DFT results

| Formula | Symmetry | System | Theory | Cell volume per atom [Å³/atom] | experiment |
|---|---|---|---|---|---|
| C12H12Br4CuN2 | P-1, No. 2 | -0.8% biaxial strain in the (100) plane | r2SCAN+rVV10 | 12 | unstrained C12H12Br4CuN2 (P-1): volume = 12.62 Å³/atom (120 K, diffraction) |
| TaPd3Si5 | Imm2 | - | GGA-PBEsol | 16 | - |
| AlB2-type tungsten diboride | - | - | TM | 9 | volume = 8.03 Å³/atom (diffraction) |
| Pb2CdSnSe2S2 | Pm, No. 6 | - | SOGGA11 | 25 | - |
| Ag2GeSSe2 | Cmc21, No. 36 | +2.4% biaxial strain in the (001) plane | PET-OMAD-S (machine-learned potential) | 24 | - |
| Cd3STe2 | Imm2, No. 44 | -1% biaxial strain in the (001) plane | DFT-LDA | 30 | - |
| Zr3PtNiCuAl3 | P-6, No. 174 | - | GGA-PBEsol | 16 | - |
| Au7Al | I4/mmm, No. 139 | - | GGA-PBEsol | 17 | - |
| MgVF6 | C2/m, No. 12 | -2% biaxial strain in the (100) plane | r²SCAN | 13 | - |
| BaCo2Si | Pmmn | - | MACE-MPA-0 (machine-learned potential) | 20 | - |
| Ca4Ag3Ge | R-3m, No. 166 | +0.8% uniaxial strain along [11-20] | GGA-PBEsol | 24 | - |
| Zr2NiS4 | Cm, No. 8 | -1.5% uniaxial strain along [010] | SevenNet-0 (machine-learned potential) | 19 | - |
| In5AsSb4 | R3m | - | GGA-PBEsol | 33 | - |
| Si2N2O | Cmc21 | - | MACE-MPA-0 (machine-learned potential) | 12 | volume = 11.82 Å³/atom (diffraction) |
| HgZn4S2Te3 | Cm, No. 8 | -0.75% biaxial strain in the (001) plane | CHGNet 0.3.0+D3(BJ) (machine-learned potential) | 26 | - |
| Pd2P | Cmc21, No. 36 | - | GGA-PBEsol | 14 | - |
| ordered In0.5Al0.5As | P3m1, No. 156 | - | LAK | 27 | - |
| Pd4Cd3Al | I4/mmm, No. 139 | - | HSE | 16 | - |
| Mg3Zn4Se7 | R3m, No. 160 | - | GGA-PBEsol | 24 | - |
| Rh3PtCu4 | P2/m, No. 10 | - | GGA-PBEsol | 13 | - |
| Sc3Hf2N4 | R-3m | - | r2SCAN+SOC | 13 | - |
| Ti3Pt3Ge2Si | Imm2 | -1.6% biaxial strain in the (001) plane | MACE-MPA-0 (machine-learned potential) | 17 | - |
| Co4Cu5Ni | P2/m, No. 10 | +0.8% uniaxial strain along [100] | EAM (force field) | 11 | - |
| PtNi3Cu2 | P-3m1, No. 164 | - | HSEsol | 12 | - |
| LaLuN2 | P4/mmm, No. 123 | - | r2SCAN-L | 16 | - |
| MnCu2Zn | P4/mmm, No. 123 | -1% biaxial strain in the (001) plane | GGA-PBEsol | 12 | - |
| La6C2InSb | Fm-3m, No. 225 | - | HSE | 28 | - |
| Mn4CuTe8 | F-43m | - | GGA-PBEsol | 24 | - |
| Ba2UCuO6 | I4/mmm, No. 139 | - | MACE-MPA-0 (machine-learned potential) | 15 | - |
| Mn2Pd12BiSb | I4/mmm, No. 139 | spins alternating (101) planes | r²SCAN | 16 | - |
| Ir3PtCu | R3m, No. 160 | at 2.5 GPa | GGA-PBEsol | 14 | - |
| Cu7PtAu | Imm2, No. 44 | +2.4% biaxial strain in the (100) plane | PET-MAD-S 1.6 (machine-learned potential) | 13 | - |